First-principles data

[r2SCAN+rVV10] zincblende ZnTe: formation energy = -0.53 eV/atom; vs experiment: formation enthalpy -28.5 kcal/mol, or -0.618 eV/atom (298 K)
[r2SCAN] B2 TiRu in Pm-3m: formation energy = -0.84 eV/atom; vs experiment: formation enthalpy -154 kJ/mol, or -0.7981 eV/atom (calorimetry)
[r2SCANh] Ti2TaPo(PO4)6 in R3, rhombohedral: formation energy = -2.50 eV/atom
[r2SCANh] Ag15GaAl16Te8S24 in P1: formation energy = -0.80 eV/atom
[r2SCAN+rVV10] Ca2BeGeSiO7 in P21, monoclinic: formation energy = -2.97 eV/atom
[r2SCAN] Al2VO4 in Imma: formation energy = -2.95 eV/atom
[r2SCAN+rVV10] NaPtGa2 in Cmcm: formation energy = -0.49 eV/atom
[r2SCAN] MoGa2 in Fddd: formation energy = -0.10 eV/atom
[r2SCAN] W4Si11N20 in P-3m1: formation energy = -1.11 eV/atom
[r2SCAN] CoZn in P4/mmm, tetragonal: formation energy = 0.01 eV/atom
[r2SCAN] NbAl2 in Cmmm: formation energy = -0.40 eV/atom
[r2SCAN+rVV10] PbTe23S12O84 in P1, triclinic: formation energy = -1.26 eV/atom
[r2SCAN] Co7Ni3 in Amm2, orthorhombic: formation energy = 0.00 eV/atom
[r2SCAN] Sr2MnTiO6 in P63/mmc, hexagonal: formation energy = -3.05 eV/atom
[r2SCAN] LuSiO2N in C2/c: formation energy = -2.81 eV/atom
[r2SCAN+U] RbZn2VMoO8 in P21/c, monoclinic: formation energy = -2.07 eV/atom